Computed values

Task: estimate the r²SCAN result for HfAuAl (F-43m).
Answer: formation energy per atom -0.6 eV per atom

Task: estimate the r²SCAN result for Na2TiTeO6 (R3).
Answer: elastic shear modulus 44 GPa and tensile modulus 112 GPa

Task: estimate the HSE06 result for chalcopyrite ZnSiSb2.
Answer: calculated min. direct gap 1.39 eV

Task: estimate the r²SCAN result for gadolinium silver fluoride (GdAgF4) (I41/amd, No. 141).
Answer: formation energy per atom -3.3 eV per atom

Task: estimate the r2SCAN+rVV10 result for ordered Mg0.2Zn0.8Te (I-4, No. 82).
Answer: formation energy per atom -0.6 eV per atom

Task: estimate the r²SCAN result for hafnium manganese phosphide (HfMnP) (P-62m, No. 189) (remark: the magnetic order is undecided).
Answer: magnetization M 0.0 μ_B/atom
Measurements on HfMnP (orthorhombic TiNiSi-type, Pnma) find a saturation moment per atom of 0.6667 μB (2 K, magnetometry).

Task: estimate the PBE result for orthorhombic barium carbonate (Pnma, No. 62).
Answer: mean atomic volume 16 Å³ per atom
When BaCO3 (Pnma) is measured, the volume is 15.23 Å³/atom (diffraction).

Task: estimate the PBEsol+DMFT at 600 K result for Na2MnRuO4 (P2/m) (double counting: following, kelvin: 600).
Answer: magnetic-ion contribution to the states at the poorer edge of the DMFT gap (0 if there is no gap or a wide band sets it) 0.0 %

Task: estimate the r²SCAN result for indium niobium sulfide (InNb6S8) (P-6, No. 174).
Answer: formation energy per atom -1.2 eV per atom

Q: What does r²SCAN give for Dion–Jacobson CsBa2Nb3O10?
A: The formation energy per atom is -3.1 eV per atom.

Q: What does optB86b-vdW give for thulium(III) hydroxide (Cc, No. 9)?
A: The density ρ is 5.63 g/cm³ and the energy relative to competing phases is 26 meV/atom.
In experiments on Tm(OH)3 (P63/m), the density is 6.28 g/cm³.

Q: What does r2SCAN+U+rVV10 give for lithium manganese titanium iodide (LiMnTiI6) (P312, No. 149)?
A: The mean atomic volume is 33 Å³ per atom.

Task: estimate the r2SCAN+U result for calcium manganese oxide (Ca5Mn2O8) (Immm, No. 71).
Answer: largest atomic magnetic moment 4.33 Bohr magnetons, saturation magnetisation μ_0M_s 0.00 T and energy gain of the FM state over the most stable alternative spin configuration -1 meV per magnetic atom

Q: What does PBE+U give for potassium trifluorochromate(II) (P3121, No. 152)?
A: The largest atomic magnetic moment is 3.10 Bohr magnetons, the saturation magnetisation μ_0M_s is 0.60 T and the energy gain of the FM state over the most stable alternative spin configuration is 15 meV per magnetic atom.
In the lab, KCrF3 (monoclinic perovskite (I112/m), C2/m) shows an ordered moment of 3.34 μB (for Cr, 10 K, neutron powder diffraction).

Task: estimate the HSE06 result for calcium magnesium dicarbonate (R32, No. 155).
Answer: calculated min. direct gap 7.34 eV and density ρ 2.79 g/cm³
Experimentally, CaMg(CO3)2 (dolomite, R-3) has a density of 2.87 g/cm³.

Task: estimate the r2SCAN+rVV10 result for SrSO3 (R3m).
Answer: density ρ 3.79 g/cm³ and cohesive energy E_c 4.98 eV per atom
In the lab, SrSO3 (orthorhombic) shows a density of 3.9 g/cm³.

Q: What does r2SCANh give for Lu3Ta2O9(OH) (Pc)?
A: The mean atomic volume is 12 Å³ per atom.

Task: estimate the PBE0 result for lithium ytterbium aluminum fluoride (LiYbAlF6) (P-31c, No. 163).
Answer: mean atomic volume 12 Å³ per atom

Task: estimate the vdW-DF3-opt2 result for barium platinate (P63/mmc, No. 194).
Answer: mean atomic volume 15 Å³ per atom

Task: estimate the r²SCAN result for Ba4Ta2O9 (P63/m).
Answer: mean atomic volume 18 Å³ per atom
Experimentally, Ba4Ta2O9 (P63/m) has a volume of 17.83 Å³/atom (diffraction).

Q: What does r2SCAN+rVV10 give for YAc2O3I3 (P21/m, No. 11) (spin-unpolarized)?
A: The K_0 is 32 GPa.

Task: estimate the r2SCAN fit to orders result for lithium manganese copper phosphide (LiMn2CuP2) (P-4m2, No. 115) (transition: Néel).
Answer: paramagnetic Curie temperature θ_p by total-energy mapping of magnetic orders -2319 K, magnon band width W_mag (fit to spin configurations) 185 meV and magnon velocity from energy mapping 62.0 km s⁻¹

Q: What does PBE give for the Y-Fe-Ni compound Y2Fe2Ni15 (R-3m, No. 166)?
A: The formation energy per atom is -0.2 eV per atom.

Q: What does r2SCAN+rVV10 give for CsCl-type rubidium bromide (Pm-3m, No. 221)?
A: The K_0 is 20 GPa.
Experimentally, it has a bulk modulus of 14.8 GPa (CsCl structure, high-pressure phase, equation-of-state fit extrapolated to zero pressure, high-pressure X-ray diffraction).

Task: estimate the r²SCAN result for barium scandium fluoride (BaSc2F8) (Fm-3m, No. 225).
Answer: density ρ 2.13 g/cm³, energy relative to competing phases 236 meV/atom and cohesive energy E_c 5.57 eV per atom

Task: estimate the r2SCAN+rVV10 result for Eu3IF5 (P-6m2).
Answer: largest atomic magnetic moment 6.74 Bohr magnetons, saturation magnetisation μ_0M_s 1.56 T and energy gain of the FM state over the most stable alternative spin configuration 1 meV per magnetic atom

Task: estimate the r²SCAN result for CsTl3F4 (Pmc21).
Answer: density ρ 7.16 g/cm³, energy relative to competing phases 16 meV/atom and cohesive energy E_c 3.42 eV per atom

Q: What does r²SCAN give for RbTi3PbBi4 (P6/mmm) (no spin)?
A: The elastic shear modulus is 12 GPa and the tensile modulus is 31 GPa.

Q: What does r²SCAN give for potassium silver selenide (KAgSe) (P63/mmc, No. 194)?
A: The bulk modulus is 32 GPa, the elastic shear modulus is 18 GPa and the tensile modulus is 45 GPa.

Q: What does r2SCAN+rVV10 give for CsHfO2F (Pmma, No. 51)?
A: The magnetization M is 0.0 μ_B/atom.

Task: estimate the r²SCAN result for barium lead bismuth oxide (Ba4PbBiO8) (Cmmm, No. 65).
Answer: magnetization M 0.0 μ_B/atom

Q: What does rev-vdW-DF2 give for mercury aluminum telluride (HgAl2Te4) (I-4, No. 82)?
A: The mean atomic volume is 32 Å³ per atom.